{"formula": "Ca2NBr (calcium nitride bromide)", "sg": "R-3m, rhombohedral", "xc": "DFT-PBEsol", "cell volume per atom [Å^3/atom]": 20}
{"formula": "Al5N2PAs2", "sg": "R3m, rhombohedral", "xc": "PET-OMAD-S (machine-learned potential)", "compression modulus [GPa]": 93}
{"formula": "HfSnO4", "sg": "Pmc21", "case": "on the lattice of HfTiO4", "xc": "DFT (LDA)", "nearest-neighbor distance averaged over all atoms [Å]": 1.953, "average nearest-neighbor distance at the 5-coordinate Sn site [Å]": 2.003}
{"formula": "Zr2GeSiO8", "sg": "I-4, tetragonal", "case": "-2.4% uniaxial strain along [110]", "xc": "DFT-PBE", "computed Eg (direct) [eV]": 4.200}
{"formula": "RbBiO3", "sg": "Pm-3m, cubic", "case": "-2.4% uniaxial strain along [110], other dimensions held", "xc": "PET-OMat-S (machine-learned potential)", "ΔE vs. the undeformed cell [meV/atom]": 4.971, "stress along the uniaxial loading direction (positive for tension) [GPa]": -4.198}
{"formula": "Mo2SeTe3", "sg": "P3m1, trigonal", "xc": "HSE06@PBE", "computed energy gap [eV]": 1.0}
{"formula": "WMo6C7", "sg": "P-6m2, hexagonal", "case": "+1.6% biaxial strain in the (11-20) plane, other dimensions held", "xc": "DFT-PBEsol", "DOS near EF (about ±0.4 eV) [states/eV per atom]": 0.220, "ΔE vs. the undeformed cell [meV/atom]": 14.75, "average in-plane stress (tensile positive) [GPa]": 14.26}
{"formula": "ZrSi2Ge3", "sg": "I-4m2", "xc": "DFT (LDA)", "computed energy gap [eV]": 0.0}
{"formula": "GaAl2BN4", "sg": "P1, triclinic", "xc": "DFT-PBEsol", "remark": "doubtful: it includes the strain energy of another functional's geometry", "total energy with respect to the Pm-ordered phase [meV/atom]": -18.16}
{"formula": "MnFeNi2", "sg": "Pmmm, orthorhombic", "case": "+2% biaxial strain in the (100) plane, other dimensions held", "xc": "PET-OMat-S (machine-learned potential)", "ΔE vs. the undeformed cell [meV/atom]": 9.831, "average in-plane stress (tensile positive) [GPa]": 6.561}
{"formula": "Zr5TiN6", "sg": "C2/m, monoclinic", "case": "+4.5% uniaxial strain along [001]", "xc": "PET-OMat-S (machine-learned potential)", "cell volume per atom [Å^3/atom]": 12}
{"formula": "Ga4In3Sb7", "sg": "R3m", "xc": "PET-OMat-S (machine-learned potential)", "compression modulus [GPa]": 39}
{"formula": "BaO2 (barium dioxide)", "sg": "Pnma, orthorhombic", "xc": "LAK", "remark": "doubtful", "harmonic mean of the directional hole effective masses [m_e]": 2.607}
{"formula": "IrCuAl3", "sg": "P3m1, trigonal", "case": "-2.4% biaxial strain in the (10-10) plane", "xc": "PET-MAD-S 1.6 (machine-learned potential)", "ΔE vs. the undeformed cell [meV/atom]": 15.78, "average in-plane stress (tensile positive) [GPa]": -7.229}
{"formula": "InAlN2", "sg": "Cm, monoclinic", "case": "+2.4% uniaxial strain along [010]", "xc": "DFT-PBE", "harmonic mean of the directional hole effective masses [m_e]": 0.408, "ΔE vs. the undeformed cell [meV/atom]": 4.740, "stress along the uniaxial loading direction (positive for tension) [GPa]": 4.851}
{"formula": "YBa2NbO6", "sg": "P4/mmm, tetragonal", "xc": "DFT-r2SCAN", "computed energy gap [eV]": 0.5, "observed": "YBa2NbO6 (Fm-3m): band gap 3.8 eV (powder, diffuse reflectance)"}
{"formula": "Ge4SSe2Te", "sg": "Pm", "case": "+2% uniaxial strain along [100], other dimensions held", "xc": "PBE0@PBE", "computed energy gap [eV]": 1.8}
{"formula": "MgCoNi", "sg": "Amm2", "xc": "DFT-PBE", "highest spin moment of any atom [μ_B]": 1.420}
{"formula": "YHfC4", "sg": "Pmmm, orthorhombic", "case": "-1% biaxial strain in the (001) plane", "xc": "DFT-PBEsol", "cell volume per atom [Å^3/atom]": 10}
{"formula": "TiMoN2", "sg": "P-3m1, trigonal", "case": "+1.5% biaxial strain in the (0001) plane, other dimensions held", "xc": "DFT (LDA)", "Fermi-surface average of vF [10⁵ m/s]": 3.365, "ΔE vs. the undeformed cell [meV/atom]": 10.34, "average in-plane stress (tensile positive) [GPa]": 11.17}
{"formula": "TiSiO4 (titanium orthosilicate)", "sg": "P2, monoclinic", "case": "-3.6% uniaxial strain along [010], other dimensions held", "xc": "DFT-r2SCAN", "remark": "doubtful", "electron band mass [m_e]": 1.85}
{"formula": "stannite AZTS", "xc": "HSE06@PBE", "computed energy gap [eV]": 1.2}
{"formula": "Si5C4Ge", "sg": "I-4m2, tetragonal", "xc": "DFT-PBEsol", "E_f [eV per atom]": 0.0}
{"formula": "V2O5 (divanadium pentoxide)", "case": "nanosheet, -1.5% uniaxial strain along a shortest lattice vector", "xc": "DFT-PBE", "ΔE vs. the undeformed cell [meV/atom]": 1.160, "σ2D (uniaxial, tensile positive) [N/m]": -0.813}